Within PBEsol+U, GeMnO4 (No. 65) (biaxially strained by +1% in the (001) plane) is found to have a highest spin moment of any atom of 2.928 μB.
ClCr2P (No. 115) was studied in BLYP, where its highest spin moment of any atom equals 4.066 μB.
Within r2SCAN meta-GGA, LiFeS2O8 (P21) is found to have a highest spin moment of any atom of 4.190 μB. As measured, LiFeS2O8 (P21/c) has an ordered moment of 4.33 μB (for Fe, 1.85 K, neutron powder diffraction).
CdMnSe2 (No. 6) was studied in GGA-PBEsol, where its highest spin moment of any atom equals 4.034 μB.
FeKO8Sn3 (No. 8) was studied in PBE+U, where its highest spin moment of any atom equals 4.300 μB.
LaMn5O13Sr4 (No. 6) was studied in r2SCAN meta-GGA, where its highest spin moment of any atom equals 3.720 μB.
Within rev-vdW-DF2, MnNiP2S6 (No. 5) (biaxially strained by -3.6% in the (001) plane) is found to have a highest spin moment of any atom of 3.975 μB, a strain energy of 26.01 meV atom⁻¹ and a mean biaxial stress (tension positive) of -6.301 GPa.
manganese telluride (No. 36) (uniaxial [010] strain of +1.5%) was studied in HSEsol, where its highest spin moment of any atom equals 4.394 μB. Experiment gives unstrained MnTe (NiAs type, P63/mmc) an ordered moment of 5 μB (for Mn).
Ag3Eu3Sb4 (No. 220) was studied in PBE+U, where its highest spin moment of any atom equals 6.730 μB.
Ca4Sc2Mn2O11 (P4/mmm) (on the lattice of Ca4Al2Mn2O11) was studied in HSEsol, where its highest spin moment of any atom equals 2.413 μB.
Within r2SCAN meta-GGA, MgMnO4Pt (No. 74) is found to have a highest spin moment of any atom of 4.420 μB.
Within PBE+U, FeF2 (P42/mnm) is found to have a highest spin moment of any atom of 3.726 μB. When FeF2 (P42/mnm) is measured, the ordered moment is 3.93 μB (rutile, single crystal, for Fe, high-energy nonresonant magnetic x-ray diffraction).
Ca2Cl2CrO2 (No. 139) was studied in MS2 (remark: not the ground state), where its highest spin moment of any atom equals 3.510 μB.
cobalt(II) bromide (No. 164) (constrained to the FeBr2 lattice) was studied in rev-vdW-DF2, where its highest spin moment of any atom equals 2.413 μB. When unstrained CoBr2 (P-3m1) is measured, the ordered moment is 2.86 μB (for Co, 4.2 K).
Within GGA-PBEsol, CrN (I4/mmm) is found to have a highest spin moment of any atom of 2.069 μB. In experiments on CrN (orthorhombic antiferromagnetic, Pnma), the ordered moment is 2.36 μB (for Cr, neutron diffraction).
Within HSEsol, MgFeO3 (R-3) (+4.5% biaxial strain in the (0001) plane) is found to have a highest spin moment of any atom of 2.173 μB.
Within GGA-PBE, L12 trinickel silicide (constrained to the Ni3Ge lattice) is found to have a highest spin moment of any atom of 0.000 μB, a Drude plasma energy ħω_p averaged over directions of 1.680 eV, a ⟨ρλ⟩ (orientational average) of 26.58 10⁻¹⁶ Ω m², a Hill-averaged Poisson ratio of 0.271, a longitudinal sound velocity v_l (polycrystalline) of 6.024 km s⁻¹ and a speed of sound (shear waves, polycrystal) of 3.377 km s⁻¹.
HfLiNiO4 (No. 63) was studied in r2SCAN meta-GGA, where its highest spin moment of any atom equals 1.030 μB.
Within PBE+U, Cr3LiLuO8 (No. 156) is found to have a highest spin moment of any atom of 2.220 μB.
Within LDA+U, nickel phosphorus trisulfide (No. 12) (biaxially strained by -0.75% in the (001) plane) is found to have a highest spin moment of any atom of 1.490 μB. As measured, unstrained NiPS3 (monoclinic layered honeycomb, C2/m) has an ordered moment of 1.05 μB (for Ni, quoted from earlier experiment).
Within r2SCAN meta-GGA, Mn5Na2O14Si4 (No. 1) is found to have a highest spin moment of any atom of 4.550 μB.
Within PBE+U, CoNi3O12Sb4 (No. 2) is found to have a highest spin moment of any atom of 2.680 μB.
Within HSE06 hybrid DFT, O4TaV (No. 115) (at a pressure of 4.5 GPa) is found to have a highest spin moment of any atom of 1.876 μB.
Within PBE0, CFTS (No. 42) (+1.5% strain along [100], no Poisson relaxation) is found to have a highest spin moment of any atom of 3.428 μB.
La2NiSnO6 (P21/c) (+0.5% biaxial strain in the (001) plane) was studied in r2SCAN meta-GGA, where its highest spin moment of any atom equals 1.659 μB.
Within GGA-PBE, As8Ba3Cr8K (No. 2) is found to have a highest spin moment of any atom of 2.460 μB.
Within r2SCAN meta-GGA, MnNaO4Tl (No. 63) is found to have a highest spin moment of any atom of 2.540 μB.
Within GGA-PBE, CoReZr (No. 38) is found to have a highest spin moment of any atom of 0.000 μB.
CoCrFeO6Sc (No. 146) was studied in HSE06 hybrid DFT, where its highest spin moment of any atom equals 4.000 μB.
BaMnPBi (I4/mmm) was studied in r2SCAN meta-GGA, where its highest spin moment of any atom equals 3.873 μB.
BFe2GeY (No. 63) was studied in GGA-PBE, where its highest spin moment of any atom equals 1.230 μB.
Within rev-vdW-DF2, FeNiCl4 (C2/m) (+1.6% uniaxial strain along [010], other dimensions held) is found to have a highest spin moment of any atom of 3.549 μB, a strain energy of 0.867 meV atom⁻¹ and a tension-positive uniaxial stress of 1.271 GPa.